DFT results

Sc2Cu3Ga in R-3m, rhombohedral, lithium on the gallium site (Li(Ga)), 1-in-4 replacement | r²SCAN | density of electronic states g(E) within roughly 0.4 eV on either side of the Fermi level 0.690 states/eV per atom
Pd6AuIn8 in R-3 | r²SCAN+SOC | density of electronic states g(E) within roughly 0.4 eV on either side of the Fermi level 0.337 states/eV per atom
Nb3Cu in P4/nmm, tetragonal, neutral copper vacancy (V(Cu)), cell size N_atoms = 32 | r²SCAN | density of electronic states g(E) within roughly 0.4 eV on either side of the Fermi level 0.884 states/eV per atom
NiCu5Al4 in P3m1, trigonal, silicon on the aluminum site (Si(Al)) (site 1 of 4), Si doping level: 25% | WC | density of electronic states g(E) within roughly 0.4 eV on either side of the Fermi level 0.476 states/eV per atom
alpha-elemental tin in Fd-3m, cubic, substitutional nickel (Ni(Sn)), 1-in-32 replacement | r²SCAN+rVV10 | density of electronic states g(E) within roughly 0.4 eV on either side of the Fermi level 0.261 states/eV per atom
Y2Co3Ge in R-3m, neutral Y vacancy, 24-atom cell | r²SCAN (remark: doubtful: the cells may be in different spin or electronic states, so their differences needn't come from the stated change) | density of electronic states g(E) within roughly 0.4 eV on either side of the Fermi level 0.727 states/eV per atom
HfZrTi2N4 in P4/mmm | HSE12s | density of electronic states g(E) within roughly 0.4 eV on either side of the Fermi level 0.357 states/eV per atom
γ′-trinickel aluminide | PBEsol | density of electronic states g(E) within roughly 0.4 eV on either side of the Fermi level 0.965 states/eV per atom | spin polarization near EF -23.79 % | maximum local spin moment 0.240 μB; vs experiment: ordered moment 0.075 μB (cubic Cu3Au type (L1_2), for Ni, magnetisation)
Zr3S2Te4 in P3m1, Bi substituting for Zr (site 2 of 3), 1 in 12 | rev-vdW-DF2 | density of electronic states g(E) within roughly 0.4 eV on either side of the Fermi level 0.304 states/eV per atom
K2TiFeO6 in P4mm, tetragonal | r²SCAN+rVV10 | density of electronic states g(E) within roughly 0.4 eV on either side of the Fermi level 0.130 states/eV per atom | spin polarization near EF 23.02 % | maximum local spin moment 2.116 μB
LaRu2Ga2B in P4/mmm, tetragonal, lithium on the gallium site (Li(Ga)), 1-in-8 replacement | TM | density of electronic states g(E) within roughly 0.4 eV on either side of the Fermi level 0.416 states/eV per atom
TiMoSe3Te in P3m1, trigonal | LDA | density of electronic states g(E) within roughly 0.4 eV on either side of the Fermi level 0.392 states/eV per atom
Sr2Au4InSn3 in C222, orthorhombic, platinum on the gold site (Pt(Au)) (site 2 of 3), 1-in-12 replacement | mBEEF | density of electronic states g(E) within roughly 0.4 eV on either side of the Fermi level 0.405 states/eV per atom
TiNi4Cu in F-43m, cubic, neutral copper vacancy (V(Cu)), cell size N_atoms = 24 | WC | density of electronic states g(E) within roughly 0.4 eV on either side of the Fermi level 0.807 states/eV per atom
Sn5HgSe6 in C2/m, monoclinic, silver on the tin site (Ag(Sn)) (site 1 of 3), 1-in-15 replacement | HSE06 | density of electronic states g(E) within roughly 0.4 eV on either side of the Fermi level 0.202 states/eV per atom
Hf4RuRh in P4/mmm | MVS | density of electronic states g(E) within roughly 0.4 eV on either side of the Fermi level 0.754 states/eV per atom
Y2Co12P7 in P-6, As substituting for P (site 1 of 3), 1 in 14 | PBEsol | density of electronic states g(E) within roughly 0.4 eV on either side of the Fermi level 0.689 states/eV per atom | spin polarization near EF -3.64 % | cell spin magnetic moment 8.572 μB | maximum local spin moment 0.638 μB
Ba2Pd5B4 in C2/m, Ga substituting for B (9-fold site), 1 in 12 | HISS | density of electronic states g(E) within roughly 0.4 eV on either side of the Fermi level 0.220 states/eV per atom
V3CrRh20 in Fmm2, orthorhombic | GAM | density of electronic states g(E) within roughly 0.4 eV on either side of the Fermi level 1.235 states/eV per atom
WTiC2 in P31m, Ta substituting for Ti (3-fold site), 1 in 9 | PBEsol | density of electronic states g(E) within roughly 0.4 eV on either side of the Fermi level 0.468 states/eV per atom
Hf5Ga in Cmmm, orthorhombic, lithium on the gallium site (Li(Ga)), 1-in-6 replacement | mBEEF | density of electronic states g(E) within roughly 0.4 eV on either side of the Fermi level 1.014 states/eV per atom
BaSr3Pd in Pm-3m, cubic | WC | density of electronic states g(E) within roughly 0.4 eV on either side of the Fermi level 0.869 states/eV per atom
VCo6Ge in P4/mmm | r²SCAN (remark: doubtful) | density of electronic states g(E) within roughly 0.4 eV on either side of the Fermi level 0.851 states/eV per atom | spin polarization near EF -54.56 % | maximum local spin moment 1.744 μB
Ti2NbAl3 in Cmmm | GAM | density of electronic states g(E) within roughly 0.4 eV on either side of the Fermi level 0.705 states/eV per atom
Mn5Si3-type Zr5Si3 | SOGGA11 | density of electronic states g(E) within roughly 0.4 eV on either side of the Fermi level 0.526 states/eV per atom
Ti3Ga5 in Pmmm, orthorhombic, neutral gallium vacancy (V(Ga)) (site 1 of 4), cell size N_atoms = 32 | r²SCAN+SOC | density of electronic states g(E) within roughly 0.4 eV on either side of the Fermi level 0.526 states/eV per atom
Nb2WReSe8 in Pmm2 | rVV10 | density of electronic states g(E) within roughly 0.4 eV on either side of the Fermi level 0.545 states/eV per atom | maximum local spin moment 0.000 μB
HfPdCu in P4/nmm, tetragonal, neutral copper vacancy (V(Cu)), cell size N_atoms = 24 | HSE12s | density of electronic states g(E) within roughly 0.4 eV on either side of the Fermi level 0.305 states/eV per atom
TiTaW6 in P4/mmm, tetragonal, lead on the tantalum site (Pb(Ta)), 1-in-4 replacement | r²SCAN | density of electronic states g(E) within roughly 0.4 eV on either side of the Fermi level 0.584 states/eV per atom
B1 niobium(IV) carbide, ruthenium on the niobium site (Ru(Nb)), 1-in-16 replacement | TM | density of electronic states g(E) within roughly 0.4 eV on either side of the Fermi level 0.416 states/eV per atom
Pd2Se3S in P-3m1, trigonal | rev-vdW-DF2 | density of electronic states g(E) within roughly 0.4 eV on either side of the Fermi level 0.380 states/eV per atom
NiCu2O4 in Fddd, Co substituting for Ni, 1 in 4 | PBEsol | density of electronic states g(E) within roughly 0.4 eV on either side of the Fermi level 0.533 states/eV per atom | spin polarization near EF -19.68 % | cell spin magnetic moment 8.629 μB | maximum local spin moment 2.227 μB